How well do first-principles methods describe MgAgSb (F-43m)?

Thermal expansion at 300 K
- calculated, DFT-LDA: 15.1 10⁻⁶/K
- calculated, DFT (PBEsol): 16.18 10⁻⁶/K
- calculated, PET-OMAD-S (machine-learned potential): 19.87 10⁻⁶/K
- calculated, DFT (r2SCAN): 17.37 10⁻⁶/K
- experiment: 21 10⁻⁶/K (300 to 693 K, high-temperature powder X-ray diffraction)